First-principles data

Within r2SCAN, HfC in Fm$\bar{3}$m, #225 (fixed TaC cell) is found to have a calculated bandgap energy of 0.00 eV.

PbSi$_{5}$C$_{3}$Ge$_{3}$ in P3m1, #156 (16 GPa) was studied in LDA, where its calculated bandgap energy equals 0.00 eV.

ScTlS$_{2}$ in P6$_{3}$/mmc, #194 ((0001) biaxial strain, ε = +1%) was studied in HSE06, where its calculated bandgap energy equals 1.38 eV. In experiments on unstrained ScTlS2 (P63/mmc), the band gap is 1.51 eV (optical).

Within HSEsol, VWNb$_{2}$O$_{8}$ in Cmm2, #35 is found to have a calculated bandgap energy of 0.00 eV.

Within PBEsol, Cu$_{2}$Cr$_{6}$CN in Fm$\bar{3}$m, #225 (under biaxial strain of +3.6% in the (111) plane, other dimensions fixed) is found to have a calculated bandgap energy of 0.00 eV.

rhombohedral BiFeO3 in R3c (+2.25% biaxial strain in the (0001) plane, other dimensions held) was studied in HSE06, where its calculated bandgap energy equals 3.29 eV.

InF3 in Pm-3m (-1% biaxial strain in the (110) plane) was studied in HSE06@PBE, where its calculated bandgap energy equals 5.83 eV. Experiment gives unstrained InF3 (R-3c) a band gap of 8.2 eV.

BiSbTe$_{3}$ in R3m, #160 (-4.5% uniaxial strain parallel to [11$\bar{2}$0]) was studied in PBE0 (remark: doubtful: the step to a band edge, which was taken from another method's bands, may not hold here), where its calculated bandgap energy equals 0.48 eV.

Within PBE, AgRhBaAs$_{2}$ in I$\bar{4}$m2, #119 ((001) biaxial strain, ε = -3%) is found to have a calculated bandgap energy of 0.00 eV.

SnTiSr$_{2}$O$_{6}$ in P4/mmm, #123 (6 GPa) was studied in rev-vdW-DF2, where its calculated bandgap energy equals 3.05 eV.

CdTe (+2.4% [111] uniaxial strain, lateral dimensions fixed) was studied in HSE06, where its calculated bandgap energy equals 1.16 eV. Measurements on unstrained CdTe (F-43m) find a band gap of 1.56 eV (0 K).

Ge$_{2}$As$_{2}$Te$_{5}$ in P$\bar{3}$m1, #164 was studied in HSE06@PBE, where its calculated bandgap energy equals 0.51 eV.

BaS in P63/mmc (+0.8% uniaxial strain along [1-100]) was studied in HSE06@PBE, where its calculated bandgap energy equals 3.29 eV. In the lab, unstrained BaS (Fm-3m) shows a band gap of 4.0 eV.

TiO2 in P42/nmc was studied in GW (G0W0 from PBE), where its calculated bandgap energy equals 3.81 eV. Experimentally, TiO2 (anatase, I41/amd) has a band gap of 3.2 eV.

SnSi$_{5}$C$_{6}$ in C2, #5 was studied in PBEsol, where its calculated bandgap energy equals 1.30 eV.

ordered Sc$_{0.75}$Al$_{0.25}$N in P4/mmm, #123 (+1.2% uniaxial strain parallel to [110]) was studied in PBE (remark: doubtful: so small a gap may close between the k-points), where its calculated bandgap energy equals 0.09 eV.